How well do first-principles methods describe PuAl3 (R-3m)?

Formation energy: expt.: -180.7 kJ/mol, or -0.4683 eV/atom (formation enthalpy, 9-layer polytype, solution calorimetry) | calculated: r²SCAN -0.382 eV/atom